First-principles data

Mo5WN6 [C2/m, monoclinic], uniaxial strain ∥ [001]: +3%
functional: PBEsol
longest distance from W to its first shell of neighbours: 2.171 Å
mean transverse strain: -0.763 %

NaLaAsI [P4/mmm]
functional: PET-OMat-S (machine-learned potential)
shear modulus (Hill average): 21.23 GPa
Young's modulus (Hill average): 53.76 GPa
elastic constant C11: 80.50 GPa
elastic constant C12: 42.33 GPa
elastic constant C13: 11.51 GPa
elastic constant C33: 64.03 GPa

Ge2SbGaTe5 [P3m1], -1.5% biaxial strain in the (0001) plane
functional: rev-vdW-DF2
density of states within about 0.2 eV of the Fermi level: 0.339 states/eV per atom

AlScO3 [R32, rhombohedral], R3-ordered, unlike-pair fraction 29%
functional: PBEsol
hole mass (harmonic mean over directions): 2.598 m_e
energy relative to the R3c order: 35.92 meV/atom

Ni9Mo2Ti [R3m, rhombohedral], uniaxial strain ∥ [0001]: -0.5%
functional: PBEsol
density of states within about 0.4 eV of the Fermi level: 0.888 states/eV per atom
energy relative to the unstrained cell: 0.333 meV/atom
uniaxial stress, positive in tension: -1.736 GPa

SnAu4Sb [R3, rhombohedral], 2 GPa
functional: LAK
calculated band gap: 0.00 eV

In3BN4 [Pm, monoclinic]
functional: GW (G0W0 from PBE)
calculated smallest direct gap: 0.590 eV

hexagonal close-packed Ru, (0001) plane strained biaxially by +0.5%
functional: GFN1-xTB (tight binding)
energy relative to the unstrained cell: 1.122 meV/atom
mean in-plane stress, positive in tension: 2.260 GPa

cubic CsPbCl3 [Pm-3m], -1.6% biaxial strain in the (001) plane
functional: WC
calculated smallest direct gap: 1.771 eV

Al5GaN3As3 [P3m1, trigonal]
functional: MACE-MPA-0 (machine-learned potential)
volume: 16.0 Å³ per atom

SnSb2S2Te2, two-dimensional (2D) nanosheet, +4% in-plane biaxial strain
functional: PBEsol
calculated smallest direct gap: 0.408 eV

V2CoO3F6 [C2, monoclinic]
functional: PBE+U
lattice constant a: 23.30 Å
lattice constant b: 5.286 Å
lattice constant c: 5.388 Å
β of the conventional cell: 101.9 °

TiMoN [Imma], -1% uniaxial strain along [010]
functional: PBEsol
calculated band gap: 0.00 eV

Bi2CuLiS6 [R3, rhombohedral], (0001) plane strained biaxially by -1.2%
functional: PBE
volume: 22.5 Å³ per atom

LuZn3PAs2 [P-6m2], -0.5% uniaxial strain along [0001]
functional: PBE0@PBE
calculated band gap: 2.25 eV

SbBN2 [Cm, monoclinic], 12 GPa
functional: rev-vdW-DF2
density of states within about 0.4 eV of the Fermi level: 0.189 states/eV per atom

CsInSe3 [P21/c]
functional: PBE
hole mass (harmonic mean over directions): 1.263 m_e

Ti2TaZrSi4 [Cmmm, orthorhombic]
functional: PET-OMAD-S (machine-learned potential)
lowest optical phonon at the zone centre (negative if imaginary): 61.15 cm⁻¹

WHf4Si5 [R-3m, rhombohedral], 3 GPa
functional: PBEsol
change in volume: -2.037 %

MgPbSe2 [R3m, rhombohedral]
functional: HSE06@PBE
calculated smallest direct gap: 2.418 eV

Cu2SeSO8 [Amm2, orthorhombic], (001) plane strained biaxially by -1%
functional: PBEsol
calculated band gap: 0.00 eV

zincblende SnC
functional: GW (G0W0 from PBE)
calculated smallest direct gap: 1.027 eV

PdPtSbNa [P3m1]
functional: PBE
energy of formation: -0.18 eV per atom

clinoenstatite-type MgGeO3, uniaxial strain ∥ [001]: +3.6%
functional: PBE
calculated smallest direct gap: 2.736 eV
experiment: unstrained MgGeO3 (Pbca): optical gap 5.68 eV (polycrystal, 295 K, diffuse reflectance)